| Formula | Symmetry | Case | Method | Remark | Result | experimental value |
|---|---|---|---|---|---|---|
| BiTe | P-3m1, No. 164 | - | Boltzmann transport with scattering in proportion to the density of states (r2SCAN's bands fitted to HSE06's, with spin-orbit coupling) | - | Seebeck coefficient without doping at 300 K, with scattering in proportion to the density of states 20 μV/K; Seebeck coefficient with 10²⁰ electrons per cm³ at 300 K, with scattering in proportion to the density of states -36 μV/K; Seebeck coefficient with 10²⁰ holes per cm³ at 300 K, with scattering in proportion to the density of states 8 μV/K | - |
| (311) CaIn₂O₄ surface | Fd-3m, No. 227 | - | r²SCAN | - | surface energy 1.32 J/m² | - |
| AlS | P-3m1 | - | time-dependent r2SCAN | - | main peak of electron energy loss by TDDFT 17.2 eV | - |
| Mg₅ZrTa₂N₈ | C2/m, No. 12 | - | r²SCAN | - | bulk modulus 200 GPa | - |
| CuInSn₂S₄ | P2₁, No. 4 | - | r2SCAN+rVV10 | - | magnetic moment 0.00 μB per atom | - |
| InP | - | bands: hse06, direction: fastest, kelvin: 300, field: 100, length: 50, mass: 0.067 | ensemble Monte Carlo (on r2SCAN's valleys corrected by HSE06, with an input set by hand) | with an input chosen by hand | maximum drift velocity of electrons 2.76 10⁷ cm/s; field at which electrons reach 90% of their maximum velocity 7.1 kV/cm; field at the electrons' peak velocity 9.7 kV/cm; fall of the electrons' velocity between the field of its maximum and twice that field 43 %; drift velocity of electrons at 100 kV/cm 0.94 10⁷ cm/s; mean energy of electrons at 100 kV/cm 0.891 eV | - |
| α-GaO(OH) | Pnma | - | r²SCAN | - | volume 8.2 Å³ per atom | volume 8.21 Å³/atom (303 K, diffraction) |
| RbPbF₃ | R3c, No. 161 | - | HSE06 | - | computed least direct gap 5.69 eV | - |
| Hf₂TlC | R-3m, No. 166 | - | r²SCAN | - | magnetic moment 0.00 μB per atom | - |
| antifluorite Ir₂P | - | spin-orbit: if heavy | Ziman's formula (on r2SCAN's electron-phonon coupling, with PBEsol's spin-orbit correction) | - | rise of the phonon-limited resistivity with temperature at 300 K in r2SCAN, with any correction for spin-orbit coupling 0.374 % per K | - |
| InAsTe3 | C2/m | - | r2SCAN+rVV10 | - | volume 30.2 Å³ per atom | - |
| (10-10) Ta₅Ga₃C surface | P6₃/mcm, No. 193 | - | r²SCAN | - | surface energy 2.37 J/m² | - |